Computed values

| Formula | Space group | Case | experiment | Functional | Volume [Å³/atom] |
|---|---|---|---|---|---|
| Au<sub>2</sub>ZnSnS<sub>4</sub> (gold zinc tin sulfide) | I-42m, No. 121 | - | - | PET-OMAD-S+D3(BJ) (machine-learned potential) | 21 |
| AuPbSb (gold lead antimonide) | F-43m, No. 216 | - | - | SCAN+rVV10 | 26 |
| NiAlP (nickel aluminum phosphide) | F-43m, No. 216 | - | - | PBEsol | 13 |
| tetragonal scheelite BiVO<sub>4</sub> | - | (001) biaxial strain, ε = +2% | unstrained BiVO4 (Pbcn): volume 13.51 Å³/atom (diffraction) | r2SCAN+D3(BJ)-ATM | 13 |
| ZrTi<sub>5</sub>O<sub>6</sub> (zirconium titanium oxide) | P-62m, No. 189 | - | - | AM05 | 10 |
| L12 Ni3Fe | Pm-3m | -1% uniaxial strain along [110] | unstrained Ni3Fe (Pm-3m): volume 11.14 Å³/atom (diffraction) | PBEsol | 11 |
| intermetallic MoPd | Pmma, No. 51 | - | - | r2SCAN | 15 |
| CsZn4BiAs2 | P4/mmm | +1% uniaxial strain along [001] | - | PET-OMat-S (machine-learned potential) | 27 |